Calculated properties

compound & space group & system & theory & remark & average volume per atom [A^3/atom] & experiment \\
\hline
RhSi (rhodium monosilicide) & P2$_{1}$/c & under biaxial strain of -1.5% in the (100) plane & DFT (PBE) & - & 13.3 & unstrained RhSi (P21/c): volume = 13.04 Å³/atom (diffraction) \\
InGa2P3 & I-4m2 & - & DFT (PBEsol) & - & 21.8 & - \\
Fe$_{2}$InO$_{4}$ & R-3m & under biaxial strain of -1.5% in the (0001) plane & DFT (PBEsol) & - & 11.7 & - \\
anti-NiAs-type niobium mononitride & - & starting from the P63/mmc structure & DFT (PBEsol) & - & 10.4 & volume = 10.55 Å³/atom (diffraction) \\
SrAg2Si2 & I4/mmm & +3% biaxial strain in the (001) plane & PBE+D3 & - & 20.6 & unstrained SrAg2Si2 (I4/mmm): volume = 20.11 Å³/atom (diffraction) \\
FeLa$_{2}$MnO$_{6}$ & R-3 & - & PET-OMat-S (machine-learned potential) & not the ground state & 12.4 & - \\
GeSi$_{2}$Sn & P31m & under biaxial strain of -1% in the (0001) plane & GFN1-xTB (tight binding) & - & 24.5 & - \\
AgAu$_{2}$Sn & Amm2 & - & DFT (PBEsol) & - & 18.4 & - \\
GaAlO3 & Cm & +0.8% uniaxial strain along [001] & DFT (PBEsol) & - & 10.0 & - \\
half-Heusler FeSbV & - & - & DFT (r2SCAN) & - & 15.9 & - \\
Pb$_{6}$S$_{7}$Sn & R-3m & under an applied pressure of 3 GPa & DFT (PBE) & - & 25.5 & - \\
O$_{6}$SnSr$_{2}$Ti & I4/m & - & DFT (PBE) & - & 13.2 & - \\